When orthorhombic SiS2 is calculated with QSGW with the vertex, the vertex-corrected QSGW band gap is 5.01 eV and the minimum direct band gap from QSGW with vertex corrections is 5.43 eV.
When rock-salt CaSe is calculated with QSGW with the vertex, the vertex-corrected QSGW band gap is 4.14 eV and the minimum direct band gap from QSGW with vertex corrections is 5.07 eV. Measurements on it find a band gap of 3.85 eV (NaCl type, single crystal, 2 K, indirect, X conduction band to Γ valence band) and a smallest direct gap of 4.9 eV.